[HSE06 hybrid DFT] Zn2ScSbO6 in R3: calculated least direct gap = 4.53 eV, calculated band gap with spin-orbit coupling = 4.52 eV
[r2SCAN+U] BaNd2NiO5 in Immm, (015) surface: surface energy = 0.97 J/m2
[HSE06 hybrid DFT] AgIn5S8 in F-43m: calculated least direct gap = 1.06 eV, calculated band gap with spin-orbit coupling = 0.99 eV; vs measured: AgIn5S8 (alloy, Fd-3m): band gap 1.9 eV (20 K, optical absorption edge)
[HSE06 hybrid DFT] Ca7Ni12MnO32 in Cm: energy of formation = -1.45 eV/atom